DFT results

| compound | space group | system | expt. | theory | remark | largest spin moment on one atom [μB] |
|---|---|---|---|---|---|---|
| La3Cr2N6(101) surface | #139 | 7.5 Å thick film | - | GGA-PBEsol | doubtful | 1.086 |
| RbKMn2Cl6 | #65 | - | - | DD-r2SCANH | - | 4.637 |
| PrSF(100) surface | #129 | 3.9 Å thick film | - | r²SCAN | - | 1.871 |
| GdNbO4(110) surface | #15 | 14.4 Å thick film | - | HSEsol | - | 6.941 |
| Rb2CrF5 | #123 | - | - | v2-sregTM | - | 2.764 |
| CsNiF3 | #160 | - | CsNiF3 (P63/mmc): ordered moment 2.26 μB (for Ni, neutron diffraction) | r2SCAN+rVV10 | - | 1.738 |
| FeB4O7 | Cmcm | - | - | vdW-DF2 | - | 3.562 |
| MgMnBi2S4Cl2 | C2/m | (010) surface, 3.8 Å film | - | r²SCAN | not the ground state | 4.423 |